## Sr6Co4O13 [C2/m]
r²SCAN+U results
bulk modulus B: 119 GPa

## hexagonal Tb3CuGeSe7 [P6_3]
r2SCAN results
bulk modulus B: 57 GPa

## double perovskite Ca2FeReO6
r²SCAN+U results
bulk modulus B: 147 GPa
experiment: bulk modulus 189 GPa (powder, 295 K, synchrotron XRD in a diamond anvil cell to about 30 GPa)

## trigonal SrYPt2Ga2 [P-3m1]
r2SCAN results
bulk modulus B: 83 GPa